{"compound": "CaP4", "space_group": "No. 14", "method": "BLYP", "remark": "doubtful", "mean electronic relative permittivity": 8.366, "long-wavelength refractive index (mean over directions)": 2.893}
{"compound": "MgCaSr2Cl8", "space_group": "No. 71", "method": "DFT-PBEsol", "mean electronic relative permittivity": 2.809, "long-wavelength refractive index (mean over directions)": 1.676}
{"compound": "PbThI5Br", "space_group": "No. 9", "method": "DFT-PBEsol", "mean electronic relative permittivity": 5.544, "long-wavelength refractive index (mean over directions)": 2.354}
{"compound": "MgNiO3", "space_group": "R-3", "method": "DFT-PBEsol", "remark": "doubtful", "mean electronic relative permittivity": 9.383, "long-wavelength refractive index (mean over directions)": 3.063}
{"compound": "Li3NaH12Si8O24", "space_group": "No. 1", "method": "r2SCAN+D3(BJ)", "mean electronic relative permittivity": 2.345, "long-wavelength refractive index (mean over directions)": 1.531}
{"compound": "CaSr2P2O8", "space_group": "No. 166", "method": "DFT-PBEsol", "mean electronic relative permittivity": 3.217, "long-wavelength refractive index (mean over directions)": 1.794, "birefringence (extraordinary less ordinary index)": 0.016}
{"compound": "RbAg3Se2", "space_group": "P-3m1", "method": "DFT-PBEsol", "mean electronic relative permittivity": 5.629, "long-wavelength refractive index (mean over directions)": 2.373}
{"compound": "calcite-type scandium borate", "method": "DFT-PBEsol", "mean electronic relative permittivity": 3.945, "long-wavelength refractive index (mean over directions)": 1.986, "birefringence (extraordinary less ordinary index)": -0.093, "experimental value": "refractive index = 1.78 (at 589 nm, least principal value, handbook value in mineralogists' notation)"}
{"compound": "GaAlSiO5", "space_group": "No. 36", "method": "r2SCAN+D4", "mean electronic relative permittivity": 3.206, "long-wavelength refractive index (mean over directions)": 1.790}
{"compound": "PbZn3SSe3", "space_group": "Pmm2", "method": "DFT-PBEsol", "mean electronic relative permittivity": 8.049, "long-wavelength refractive index (mean over directions)": 2.837}
{"compound": "InCs2Br3Cl2", "space_group": "No. 8", "method": "DFT-PBEsol", "mean electronic relative permittivity": 2.919, "long-wavelength refractive index (mean over directions)": 1.708}
{"compound": "GaCd2LiSe4", "space_group": "No. 121", "method": "DFT-PBEsol", "mean electronic relative permittivity": 6.678, "long-wavelength refractive index (mean over directions)": 2.584}
{"compound": "TlCs2Sb", "space_group": "No. 44", "method": "HLE16", "remark": "doubtful", "mean electronic relative permittivity": 7.710, "long-wavelength refractive index (mean over directions)": 2.777}
{"compound": "rock-salt SrS", "space_group": "Fm-3m", "method": "r2SCAN+D3(BJ)-ATM", "mean electronic relative permittivity": 4.295, "long-wavelength refractive index (mean over directions)": 2.072, "birefringence (extraordinary less ordinary index)": 0.000, "experimental value": "electronic permittivity = 4.36 (rock-salt), refractive index = 2.107 (at 589 nm, tabulated sodium D-line value)"}
{"compound": "MgZnSiGeO6", "space_group": "Cm", "method": "DFT-PBEsol", "mean electronic relative permittivity": 4.088, "long-wavelength refractive index (mean over directions)": 2.022}
{"compound": "Zn12SiGe5O24", "space_group": "P1", "method": "DFT-r2SCAN", "mean electronic relative permittivity": 3.237, "long-wavelength refractive index (mean over directions)": 1.799}